Pt₄Cu₃AgPb₈ (P3̄m1); vdW-DF2; computed band gap 0.00 eV
RbF (Fm-3m), on the lattice of CsF; GGA-PBEsol; CBM effective mass 0.50 mₑ
In₃Ga₄AlAs₈ (Pm), +1% (010) biaxial strain; r²SCAN; mean atomic volume 25.2 A^3/atom
gold(III) chloride (P2₁/c), +1.5% (001) biaxial strain; rMS-RPBEl; absorption edge at α = 10 μm⁻¹ 1.993 eV; reflectivity R(λ = 589 nm) 26.30 %; n at 589 nm 2.891; extinction coefficient k at 589 nm 0.742; n at 193 nm 1.627; extinction coefficient k at 193 nm 0.466
Ge₃Sn (Fm3̄m); optB88-vdW (remark: doubtful); average v_F 10.76 10⁵ m/s
In₂Al₄As₅Bi (P3m1); SCAN (remark: doubtful: the gap is so narrow that the bands may be crossed or inverted); computed band gap 0.11 eV
SrZnSi2O6 (R-3); MACE-MPA-0 (machine-learned potential); lowest Γ-point phonon frequency excluding acoustic modes (imaginary reported as negative) 96.13 1/cm
VFeCoGa (F-43m), -1.6% uniaxial strain along [001]; GGA-PBEsol; magnetic moment 0.24 μB/atom
Rh₄Zn₃Bi (I4/mmm); PET-MAD-S 1.6 (machine-learned potential); E_form -0.33 eV atom⁻¹
Ba₃ZrTi₂O₉ (Pmm2); r²SCAN; maximum distance from O to its first-shell neighbors 2.139 Å
Gd₆UO₁₂ (R3̄); PBEsol+U+D3(BJ)-ATM; computed band gap 2.72 eV
nickel digermanide (Cmce), +1% (010) biaxial strain; GGA-PBEsol (remark: doubtful); energy relative to the unstrained structure 2.148 meV/atom
Mg2AgGaTe3Se (P1); AM05 (remark: doubtful: it includes the strain energy of another functional's geometry); energy difference ΔE with respect to the Cm arrangement having 67% dissimilar-atom pairs 6.436 meV/atom
hexalithium uranate (R3̄m), +2% axial strain in the [11̄00] direction; r²SCAN; a 8.476 Å; length of lattice vector c 7.332 Å; ρ_calc 4.163 g cm⁻³; mean nearest-neighbour distance 1.953 Å; shortest U–neighbor distance in the first coordination shell 2.092 Å; maximum distance from U to its first-shell neighbors 2.102 Å; vs experimental value: unstrained Li6UO6 (R-3m): a = 8.338, c = 7.352 Å (diffraction)
Ba₃Mn₂O₇ (Imm2); HSE; largest atomic spin magnetic moment 2.965 μB
Zn₅HgSe₃Te₃ (P3m1), under an applied pressure of 1 GPa; GGA-PBEsol; mean atomic volume 25.6 A^3/atom